AlAu [P213, cubic] by DFT (r2SCAN) => density 11.25 g/cm³, formation energy ΔEcp relative to the most competing phases 94 meV atom⁻¹, energy of cohesion 3.82 eV atom⁻¹, density of states at the Fermi level 0.15 per eV per atom; vs observed: AlAu (distorted MnP (B31) type, P21/m): density = 11 g/cm³ (X-ray density, Guinier X-ray diffraction)
BLaPt2 [P6222, hexagonal] by DFT-PBE => atomic volume 17.9 Å3/atom; vs observed: volume = 17.38 Å³/atom (diffraction)
Cs2NaFeCl6 (cesium sodium iron chloride) [R3m, rhombohedral] by r²SCAN+U+rVV10 => maximum local magnetic moment 4.00 μ_B, μ_0M_s 0.00 T, energy of the lowest non-ferromagnetic order relative to the ferromagnetic state -70.3 meV per magnetic atom; vs observed: Cs2NaFeCl6 (Fm-3m): ordered moment = 3.4 μB (for Fe, 1.5 K, neutron powder diffraction)
PaAl3 [P63/mmc] by DFT (r2SCAN) => atomic volume 19.4 Å3/atom